formula, symmetry, functional, result, measured
CuBe4N3, "R-3m, no. 166", r²SCAN, calculated bandgap 1.18 eV, -
LiMgZnCoMn2O8, P212121, r²SCAN+U, K0 161 GPa, -
LiCaAs, "Pnma, no. 62", r²SCAN, cell volume per atom 20.4 A^3/atom, -
Mn4CoIr, P4/mmm, r²SCAN, net magnetic moment μ 0.05 μ_B/atom, -
VO2 (vanadium dioxide), "P4/mnc, no. 128", r²SCAN+U, cell volume per atom 11.3 A^3/atom, VO2 (P21/c): volume = 9.84 Å³/atom (diffraction)
NbMn3Ir5, "R3, no. 146", r²SCAN, largest atom-resolved magnetic moment 3.59 μB; saturation magnetization 0.00 T; magnitude of the spin polarisation of the Fermi-level density of states 0.00 %; energy change from FM to the most stable non-FM ordering -165 meV per magnetic atom, -
Ba3Zn3N4, "C2/m, no. 12", r²SCAN, calculated minimum direct band gap 1.07 eV, -
BaNiS2, "Cmcm, no. 63", r²SCAN+rVV10, formation energy -1.44 eV per atom, -
Ba2SiSb6, C2/c, r²SCAN, ρ 5.47 g/cm^3; energy relative to competing phases 56 meV per atom; cohesion energy 3.23 eV per atom, -
SrErCuFeO5, "P4mm, no. 99", r²SCAN+U, formation energy -2.51 eV per atom, -
BaSrY2S5, Pbam, r²SCAN, cell volume per atom 26.8 A^3/atom, -
La2V5Sb3, "Amm2, no. 38", r²SCAN+rVV10, formation energy -0.59 eV per atom, -
AlMo3O6, "C2/m, no. 12", r²SCAN, ρ 5.99 g/cm^3; energy relative to competing phases 178 meV per atom; cohesion energy 5.83 eV per atom, -
InGa5N4, "Cm, no. 8", r²SCAN, net magnetic moment μ 0.00 μ_B/atom, -
ScAlCO, "R-3m, no. 166", r²SCAN+rVV10, cell volume per atom 11.5 A^3/atom, "volume = 11.55 Å³/atom (293 K, diffraction)"
Cu4SiO6, "I-42d, no. 122", r²SCAN+U, K0 134 GPa, -